Computed values

According to r²SCAN, orthorhombic Zr2ZnAl (Amm2, #38) has a lattice constant a of 4.170 Å, a lattice constant b of 3.397 Å, a lattice constant c of 10.91 Å, a density of 5.906 g/cm³, a mean distance to the nearest neighbour of 2.721 Å and a shortest distance between two atoms of 2.565 Å.
According to r²SCAN, the Sn(Zr) defect (site 2 of 4) in rhombohedral Zr4NbC2N3 (R3m, #160) (6.25% Sn) has a lattice constant a of 3.263 Å, a lattice constant c of 39.82 Å, a mean distance from the doped site to its 6 nearest neighbours of 2.345 Å and a change in volume per atom of 0.410 %.
According to HSE06, the Se(Cl) defect in tetragonal Rb2TiCl4Br2 (I4/mmm, #139) (1 in 16) has a lattice constant a of 7.392 Å, a lattice constant c of 10.32 Å, a mean distance from the doped site to its nearest neighbour of 2.440 Å and a change in volume per atom of 0.971 %.
According to r2SCAN+D3(BJ), monoclinic Bi3SbSeTe5 (Cm, #8) has a lattice constant a of 7.488 Å, a lattice constant b of 4.323 Å and a lattice constant c of 20.74 Å.
At the r2SCAN+D3(BJ) level, the Pb(In) defect (site 4 of 8) in monoclinic ordered InTe0.25Se0.5S0.25 (Pm, #6) (1 in 16) shows a lattice constant a of 7.075 Å, a lattice constant b of 4.086 Å, a lattice constant c of 17.11 Å, a mean distance from the doped site to its 4 nearest neighbours of 2.850 Å and a change in volume per atom of 1.315 %.
At the r²SCAN level, Lu substituting for Y in MgYPt2P2 (P63/mmc) (1 in 6) shows a lattice constant a of 4.017 Å, a lattice constant c of 15.08 Å, a mean distance from the doped site to its 12 nearest neighbours of 3.037 Å and a change in volume per atom of -0.384 %.
At the r²SCAN level, tetragonal Pt17AuAg9 (I4mm, #107) shows a lattice constant a of 8.286 Å and a lattice constant c of 12.54 Å.
According to r²SCAN, Cs2GeF6 (Fm-3m) has a lattice constant a of 8.967 Å. When Cs2GeF6 (Fm-3m) is measured, a = 9.021 Å (299 K, powder X-ray diffractometer).
At the r²SCAN level, monoclinic Ca5LaN4 (C2/m, #12) shows a lattice constant a of 15.61 Å, a lattice constant b of 3.634 Å, a lattice constant c of 7.395 Å, a density of 3.198 g/cm³, a mean distance to the nearest neighbour of 2.437 Å and a β of the conventional cell of 101.9 °.
At the r²SCAN level, the In(Sn) defect (site 2 of 2) in tetragonal ordered Sn0.375Si0.625 (I-42m, #121) (1 in 15) shows a lattice constant a of 5.871 Å, a lattice constant c of 11.70 Å, a mean distance from the doped site to its 4 nearest neighbours of 2.606 Å and a change in volume per atom of -0.025 %.
According to r²SCAN, vanadium replacing Ti (12-fold site) in rhombohedral TiW (R3, #146) (1 in 16) has a lattice constant a of 7.148 Å, a lattice constant c of 8.775 Å, a mean distance from the doped site to its 12 nearest neighbours of 2.793 Å and a change in volume per atom of -0.529 %.
At the r²SCAN level, rhombohedral CaAg2Ga (R-3m, #166) shows a lattice constant a of 4.558 Å, a lattice constant c of 14.50 Å, a density of 6.215 g/cm³, a mean distance to the nearest neighbour of 2.778 Å and a shortest distance between two atoms of 2.699 Å.
According to r²SCAN, monoclinic ordered In0.75Ga0.25As0.625Sb0.375 (Cm, #8) has a lattice constant a of 28.62 Å, a lattice constant b of 4.367 Å and a lattice constant c of 7.557 Å.
At the r²SCAN level, As substituting for Te in Cu3VS3Te (R3m) (1 in 4) shows a lattice constant a of 7.891 Å, a lattice constant c of 9.173 Å, a mean distance from the doped site to its 4 nearest neighbours of 2.389 Å and a change in volume per atom of -1.037 %.
At the r²SCAN level, the As(Sb) defect (3-fold site) in kagome metal KV3Sb5 (1 in 15) shows a lattice constant a of 5.443 Å, a lattice constant c of 9.175 Å, a mean distance from the doped site to its 3 nearest neighbours of 2.538 Å and a change in volume per atom of -0.949 %.
According to GGA-PBEsol, the Ge(Al) defect in orthorhombic ordered Sc0.5Al0.5N (Pmc21, #26) (1 in 8) has a lattice constant a of 3.375 Å, a lattice constant b of 6.098 Å, a lattice constant c of 4.593 Å, a mean distance from the doped site to its 4 nearest neighbours of 1.916 Å and a change in volume per atom of 1.714 %.
At the r²SCAN level, the Ge(Al) defect (next to 1 Ni and 7 Ru) in rhombohedral Ru6NiAl7 (R-3, #148) (1 in 14) shows a lattice constant a of 11.11 Å, a lattice constant c of 5.134 Å, a mean distance from the doped site to its 8 nearest neighbours of 2.545 Å and a change in volume per atom of 0.019 %.
At the GGA-PBEsol level, Pt substituting for Co (next to 4 Mn and 8 Ni) in MnFeCo2Ni4 (P4/mmm) (1 in 8) shows a lattice constant a of 3.489 Å, a lattice constant c of 7.125 Å, a mean distance from the doped site to its 12 nearest neighbours of 2.543 Å and a change in volume per atom of 1.795 %.
According to GGA-PBEsol, orthorhombic Mn2Fe2PtNi (Amm2, #38) (remark: doubtful) has a lattice constant a of 3.571 Å, a lattice constant b of 3.579 Å, a lattice constant c of 10.76 Å, a density of 11.47 g/cm³, a mean distance to the nearest neighbour of 2.463 Å and a mean distance from Pt to its 12 nearest neighbours of 2.558 Å.
At the r²SCAN level, tetragonal PtSi (I4/mcm, #140) shows a lattice constant a of 8.233 Å, a lattice constant c of 4.630 Å, a density of 9.448 g/cm³, a mean distance to the nearest neighbour of 2.425 Å and a shortest distance between two atoms of 2.425 Å. Experimentally, PtSi (MnP type, Pnma) has a density of 12.394 g/cm³ (X-ray density).
According to r²SCAN, the Si(Al) defect in hexagonal Zr5AlSb3 (P63/mcm, #193) (1 in 4) has a lattice constant a of 8.680 Å, a lattice constant c of 5.838 Å, a mean distance from the doped site to its 8 nearest neighbours of 2.758 Å and a change in volume per atom of -0.313 %.
According to r²SCAN, trigonal Ir2Al3 (P-3m1, #164) has a lattice constant a of 4.178 Å and a lattice constant c of 5.123 Å.
At the GGA-PBEsol level, SrBi2O6 (P63/mcm) shows a lattice constant a of 5.547 Å, a lattice constant c of 10.89 Å, a density of 6.884 g/cm³, a mean distance to the nearest neighbour of 2.167 Å and a shortest distance between two atoms of 2.118 Å.
According to r²SCAN, monoclinic ordered InP0.6Sb0.4 (C2, #5) has a lattice constant a of 13.73 Å, a lattice constant b of 6.163 Å and a lattice constant c of 9.714 Å.
At the r²SCAN level, the Cd(Al) defect (site 3 of 3) in monoclinic Ga2Al3BAs6 (Cm, #8) (1 in 18) shows a lattice constant a of 20.34 Å, a lattice constant b of 3.895 Å, a lattice constant c of 6.842 Å, a mean distance from the doped site to its 4 nearest neighbours of 2.602 Å and a change in volume per atom of 0.421 %.
According to HSE06, the Ge(P) defect (site 2 of 2) in triclinic Na2CaP2O7 (P-1, #2) (1 in 8) has a lattice constant a of 5.483 Å, a lattice constant b of 7.079 Å, a lattice constant c of 9.011 Å, a mean distance from the doped site to its 4 nearest neighbours of 1.760 Å and a change in volume per atom of 1.335 %.
According to r²SCAN, monoclinic ordered NbW2.5Mo2.5 (C2/m, #12) has a lattice constant a of 9.565 Å, a lattice constant b of 4.496 Å, a lattice constant c of 9.521 Å and a β of the conventional cell of 109.5 °.
At the r²SCAN level, SOD-ZnO shows a lattice constant a of 5.594 Å.
According to HSE06, orthorhombic ZnGeN2 has a lattice constant a of 5.452 Å, a lattice constant b of 6.437 Å, a lattice constant c of 5.187 Å, a density of 6.057 g/cm³, a mean distance to the nearest neighbour of 1.896 Å and a mean distance from Zn to its 4 nearest neighbours of 2.050 Å. When ZnGeN2 (Pna21) is measured, a = 5.45 Å (powder, neutron diffraction, on the paper's own axes).
At the HSE06 level, Si substituting for Sn in Ca2SnO4 (Pbam) (1 in 4) shows a lattice constant a of 5.700 Å, a lattice constant b of 9.597 Å, a lattice constant c of 3.203 Å, a mean distance from the doped site to its 6 nearest neighbours of 1.881 Å and a change in volume per atom of -3.853 %.
At the r²SCAN level, the Si(Al) defect (next to 9 Al and 3 Mo) in rhombohedral MoAl5 (R-3c, #167) (1 in 40) shows a lattice constant a of 4.893 Å, a lattice constant c of 26.21 Å, a mean distance from the doped site to its 12 nearest neighbours of 2.759 Å and a change in volume per atom of -0.412 %.
According to r²SCAN, Sr substituting for Ba (14-fold site) in Ba2Mg3Si4 (P-1) (1 in 8) has a lattice constant a of 4.618 Å, a lattice constant b of 6.455 Å, a lattice constant c of 15.64 Å, a mean distance from the doped site to its 14 nearest neighbours of 3.515 Å and a change in volume per atom of -0.789 %.